Relaxed structures from a DFT study of interstitial Al in BN (F-43m)

They can include metastable forms, forms that only their symmetry keeps from distorting, and reference structures, such as a clean host or a free molecule. Many lattices were held, and may come from another functional.

A supercell with the defect (1 Al, 32 B and 32 N atoms, charge +1), relaxed in r2SCAN:
65
Lattice="0 7.2267 0 -7.2267 0 0 0 0 7.2267" pbc="T T T"
B -3.618 0.008 0.021
B -5.397 1.838 0.023
B -0.008 3.618 0.021
B -1.838 5.397 0.023
B -5.406 5.406 0.719
N -2.713 0.908 0.905
N -4.513 2.748 0.9
N -0.908 2.714 0.905
N -2.747 4.514 0.9
N -6.218 0.996 1.013
N -0.996 6.218 1.013
N -6.408 4.472 1.12
N -4.472 6.408 1.12
B -7.218 1.826 1.834
B -3.606 1.824 1.81
B -1.824 3.606 1.81
B -1.826 7.219 1.834
B -5.397 0.087 1.93
B -5.419 3.565 1.893
B -3.565 5.419 1.893
B -0.087 5.398 1.93
N -0.909 0.909 2.712
N -6.33 2.697 2.746
N -2.709 2.709 2.707
N -4.502 4.502 2.747
N -2.697 6.33 2.746
N -4.494 0.948 2.755
N -0.948 4.494 2.755
N -6.345 6.345 2.76
B -3.594 0.022 3.607
B -0.021 0.021 3.628
B -5.418 1.813 3.62
B -1.811 1.811 3.612
B -3.596 3.596 3.621
B -0.022 3.594 3.607
B -5.42 5.42 3.612
B -1.812 5.418 3.62
N -6.33 0.939 4.501
N -2.723 0.91 4.508
N -4.512 2.674 4.495
N -0.91 2.723 4.508
N -6.341 4.477 4.463
N -2.674 4.513 4.495
N -4.477 6.342 4.463
N -0.939 6.33 4.501
B -5.388 0.044 5.306
B -5.421 3.544 5.328
B -3.544 5.422 5.329
B -0.043 5.388 5.306
B -1.842 0.025 5.401
B -3.612 1.801 5.42
B -0.025 1.842 5.401
B -1.8 3.613 5.42
N -6.277 6.278 6.006
N -4.416 4.416 6.093
N -0.999 0.999 6.23
N -4.528 0.893 6.331
N -6.316 2.729 6.334
N -2.721 2.721 6.325
N -0.893 4.528 6.331
N -2.729 6.316 6.334
B -5.35 5.35 6.52
B -1.83 1.83 7.212
B -3.611 3.611 7.203
Al -7.203 7.203 7.209

A supercell with the defect (1 Al, 108 B and 108 N atoms, charge +1), relaxed in r2SCAN:
217
Lattice="0 10.84 0 -10.84 0 0 0 0 10.84" pbc="T T T"
B -7.227 0.009 0.018
B -3.617 0.001 0.001
B -9.005 1.837 0.025
B -5.419 1.811 0.002
B -7.217 3.625 0.002
B -0.001 3.617 0.001
B -1.811 5.419 0.002
B -3.625 7.217 0.002
B -0.008 7.228 0.017
B -1.837 9.005 0.024
B -9.008 9.014 0.721
N -6.325 0.906 0.912
N -2.713 0.902 0.903
N -8.107 2.735 0.909
N -4.519 2.713 0.903
N -0.902 2.712 0.903
N -9.936 4.523 0.904
N -6.32 4.526 0.901
N -2.713 4.519 0.903
N -8.142 6.344 0.898
N -4.526 6.32 0.901
N -0.906 6.325 0.911
N -6.345 8.142 0.898
N -2.735 8.106 0.908
N -4.524 9.936 0.904
N -9.827 0.997 1.026
N -0.997 9.827 1.025
N -10.027 8.092 1.126
N -8.09 10.031 1.13
B -5.411 0.004 1.816
B -10.829 1.84 1.844
B -7.214 1.829 1.826
B -3.614 1.811 1.807
B -9.028 3.628 1.814
B -5.416 3.619 1.807
B -1.811 3.614 1.807
B -7.221 5.425 1.807
B -3.619 5.417 1.807
B -0.004 5.411 1.816
B -5.425 7.221 1.807
B -1.828 7.215 1.826
B -3.628 9.029 1.814
B -1.84 10.829 1.844
B -9.033 7.173 1.901
B -7.172 9.034 1.903
B -9.008 0.094 1.956
B -0.092 9.009 1.954
N -4.517 0.909 2.712
N -0.908 0.908 2.723
N -9.936 2.74 2.737
N -6.314 2.721 2.714
N -2.712 2.712 2.709
N -8.125 4.524 2.712
N -4.517 4.517 2.709
N -0.909 4.517 2.712
N -6.323 6.323 2.711
N -2.721 6.314 2.714
N -4.524 8.125 2.712
N -2.74 9.936 2.737
N -8.102 0.955 2.792
N -9.941 6.292 2.752
N -8.119 8.119 2.759
N -0.954 8.102 2.791
N -6.291 9.941 2.753
N -9.957 9.957 2.781
B -3.623 0.003 3.625
B -5.413 1.815 3.616
B -1.813 1.813 3.618
B -7.22 3.621 3.616
B -3.614 3.614 3.612
B -0.003 3.624 3.625
B -9.032 5.401 3.635
B -5.416 5.416 3.613
B -1.815 5.413 3.616
B -7.212 7.212 3.639
B -3.621 7.22 3.616
B -5.401 9.032 3.635
B -7.206 0.02 3.653
B -0.018 0.018 3.652
B -9.027 1.843 3.652
B -0.019 7.206 3.652
B -9.037 9.038 3.657
B -1.843 9.028 3.652
N -9.941 0.922 4.535
N -6.308 0.915 4.529
N -2.717 0.909 4.519
N -8.123 2.73 4.529
N -4.515 2.714 4.516
N -0.909 2.716 4.519
N -9.939 4.512 4.526
N -6.318 4.516 4.514
N -2.714 4.515 4.516
N -8.124 6.311 4.525
N -4.516 6.318 4.514
N -0.915 6.308 4.528
N -9.942 8.122 4.531
N -6.311 8.124 4.525
N -2.73 8.123 4.529
N -8.122 9.942 4.531
N -4.512 9.938 4.526
N -0.922 9.941 4.535
B -9.031 0.013 5.421
B -5.408 0.007 5.418
B -1.821 0.006 5.424
B -7.217 1.821 5.42
B -3.615 1.812 5.419
B -0.006 1.821 5.424
B -9.031 3.616 5.421
B -5.415 3.614 5.419
B -1.812 3.616 5.419
B -7.219 5.408 5.418
B -3.614 5.416 5.419
B -0.007 5.408 5.417
B -9.032 7.211 5.416
B -5.408 7.219 5.418
B -1.821 7.217 5.42
B -7.211 9.032 5.416
B -3.616 9.031 5.421
B -0.013 9.031 5.421
N -8.121 0.918 6.31
N -4.519 0.909 6.32
N -0.913 0.913 6.319
N -9.938 2.724 6.318
N -6.318 2.714 6.324
N -2.716 2.715 6.32
N -8.125 4.502 6.314
N -4.515 4.515 6.321
N -0.909 4.518 6.32
N -9.941 6.301 6.303
N -6.311 6.311 6.311
N -2.714 6.318 6.324
N -8.119 8.118 6.304
N -4.503 8.125 6.314
N -0.919 8.121 6.31
N -9.939 9.939 6.311
N -6.301 9.94 6.304
N -2.724 9.938 6.318
B -7.197 0.013 7.184
B -3.625 0.007 7.217
B -0.01 0.01 7.199
B -9.031 1.83 7.204
B -5.416 1.813 7.223
B -1.817 1.818 7.216
B -7.221 3.61 7.223
B -3.615 3.615 7.224
B -0.007 3.625 7.216
B -9.031 5.388 7.196
B -5.413 5.413 7.222
B -1.813 5.416 7.223
B -7.207 7.207 7.19
B -3.61 7.221 7.223
B -0.013 7.197 7.183
B -9.024 9.024 7.174
B -5.388 9.031 7.196
B -1.83 9.031 7.204
N -9.946 8.082 8.047
N -8.082 9.946 8.047
N -9.936 0.932 8.086
N -6.318 0.907 8.124
N -2.737 0.909 8.107
N -8.128 2.711 8.13
N -4.519 2.714 8.128
N -0.909 2.737 8.107
N -9.938 4.516 8.128
N -6.317 4.509 8.125
N -2.714 4.519 8.128
N -8.121 6.269 8.068
N -4.51 6.317 8.125
N -0.907 6.318 8.124
N -6.27 8.12 8.069
N -2.712 8.128 8.13
N -4.517 9.937 8.128
N -0.933 9.936 8.086
B -8.992 0.036 8.901
B -9.027 7.142 8.908
B -7.143 9.027 8.909
B -0.037 8.992 8.9
B -5.42 0.006 9.029
B -1.845 0.019 8.995
B -7.22 1.81 9.03
B -3.624 1.814 9.027
B -0.019 1.844 8.996
B -9.033 3.615 9.032
B -5.417 3.612 9.031
B -1.814 3.624 9.027
B -7.219 5.401 9.017
B -3.612 5.417 9.031
B -0.006 5.419 9.028
B -5.401 7.219 9.017
B -1.81 7.22 9.029
B -3.615 9.033 9.032
N -9.874 9.872 9.623
N -8.01 8.007 9.675
N -0.997 0.996 9.828
N -8.138 0.889 9.936
N -4.522 0.903 9.937
N -9.937 2.711 9.94
N -6.323 2.711 9.937
N -2.731 2.731 9.934
N -8.128 4.521 9.934
N -4.519 4.519 9.935
N -0.904 4.522 9.937
N -9.924 6.34 9.931
N -6.31 6.31 9.924
N -2.711 6.323 9.937
N -4.522 8.128 9.935
N -0.889 8.137 9.935
N -6.341 9.923 9.932
N -2.711 9.937 9.94
B -8.934 8.935 10.129
B -1.833 1.833 10.82
B -3.622 3.622 10.837
B -9.033 5.424 10.837
B -5.415 5.415 10.835
B -7.208 7.208 10.803
B -5.425 9.033 10.837
Al -10.815 10.816 10.824

A supercell with the defect (1 Al, 32 B and 32 N atoms, charge +1), relaxed in HSE06 with r2SCAN's correction to the forces for the k-mesh:
65
Lattice="0 7.1949 0 -7.1949 0 0 0 0 7.1949" pbc="T T T"
B -3.601 0.007 0.017
B -5.37 1.83 0.017
B -0.005 3.603 0.017
B -1.829 5.372 0.017
B -5.375 5.378 0.717
N -2.7 0.902 0.898
N -4.493 2.734 0.892
N -0.904 2.699 0.898
N -2.736 4.491 0.892
N -6.188 0.994 1.008
N -0.996 6.186 1.009
N -6.386 4.451 1.11
N -4.452 6.385 1.11
B -7.185 1.819 1.822
B -3.588 1.816 1.797
B -1.814 3.59 1.797
B -1.817 7.187 1.822
B -5.372 0.087 1.919
B -5.393 3.55 1.878
B -3.548 5.394 1.878
B -0.085 5.374 1.919
N -4.472 0.942 2.741
N -0.904 0.903 2.697
N -6.302 2.684 2.732
N -2.696 2.695 2.692
N -4.483 4.481 2.729
N -0.944 4.47 2.741
N -6.316 6.314 2.744
N -2.686 6.3 2.732
B -3.575 0.022 3.586
B -0.018 0.02 3.608
B -5.392 1.803 3.599
B -1.8 1.802 3.592
B -3.577 3.579 3.599
B -0.02 3.577 3.586
B -5.393 5.395 3.592
B -1.801 5.393 3.599
N -6.311 4.455 4.441
N -4.457 6.309 4.441
N -6.301 0.93 4.48
N -2.71 0.902 4.485
N -4.491 2.658 4.47
N -0.904 2.708 4.485
N -2.66 4.489 4.47
N -0.932 6.299 4.48
B -5.359 0.042 5.281
B -5.395 3.526 5.298
B -3.524 5.397 5.298
B -0.04 5.361 5.281
B -1.831 0.022 5.372
B -3.593 1.791 5.391
B -0.02 1.833 5.372
B -1.789 3.595 5.391
N -6.242 6.241 5.984
N -4.386 4.384 6.058
N -0.995 0.993 6.198
N -4.507 0.887 6.299
N -6.287 2.714 6.302
N -2.706 2.704 6.293
N -0.889 4.505 6.3
N -2.716 6.286 6.303
B -5.312 5.314 6.485
B -1.819 1.821 7.176
B -3.591 3.593 7.163
Al -7.169 7.169 7.177

A supercell with the defect (1 Al, 32 B and 32 N atoms, charge +1), relaxed in PBEsol with r2SCAN's correction to the forces for the k-mesh:
65
Lattice="0 7.2134 0 -7.2134 0 0 0 0 7.2134" pbc="T T T"
B -3.61 0.007 0.017
B -5.384 1.835 0.016
B -0.004 3.612 0.015
B -1.833 5.386 0.016
B -5.388 5.397 0.722
N -2.707 0.905 0.9
N -4.504 2.74 0.894
N -0.906 2.706 0.9
N -2.743 4.502 0.894
N -6.202 0.998 1.013
N -1.001 6.199 1.013
N -6.405 4.461 1.109
N -4.46 6.407 1.114
B -7.205 1.824 1.826
B -3.597 1.821 1.802
B -1.819 3.6 1.801
B -1.822 7.207 1.826
B -5.386 0.089 1.925
B -5.405 3.559 1.88
B -3.556 5.408 1.882
B -0.085 5.388 1.923
N -4.483 0.945 2.75
N -0.907 0.905 2.704
N -6.319 2.691 2.738
N -2.703 2.702 2.699
N -4.495 4.493 2.736
N -0.947 4.481 2.749
N -2.693 6.317 2.739
N -6.332 6.33 2.751
B -3.584 0.022 3.595
B -0.019 0.02 3.618
B -5.406 1.809 3.608
B -1.805 1.807 3.601
B -3.586 3.588 3.609
B -0.02 3.586 3.595
B -5.408 5.409 3.601
B -1.807 5.408 3.608
N -6.318 0.933 4.491
N -2.716 0.905 4.497
N -4.502 2.664 4.481
N -0.907 2.714 4.497
N -6.328 4.466 4.452
N -2.667 4.5 4.482
N -4.469 6.325 4.453
N -0.936 6.315 4.491
B -5.372 0.043 5.295
B -5.41 3.535 5.312
B -3.534 5.412 5.314
B -0.042 5.373 5.294
B -1.836 0.022 5.387
B -3.602 1.796 5.405
B -0.02 1.837 5.387
B -1.794 3.604 5.406
N -6.26 6.256 5.994
N -4.397 4.39 6.075
N -0.998 0.996 6.214
N -4.518 0.889 6.316
N -6.304 2.72 6.319
N -2.713 2.71 6.31
N -0.892 4.516 6.315
N -2.724 6.302 6.32
B -5.325 5.328 6.502
B -1.823 1.825 7.195
B -3.601 3.602 7.183
Al -7.185 7.185 7.197
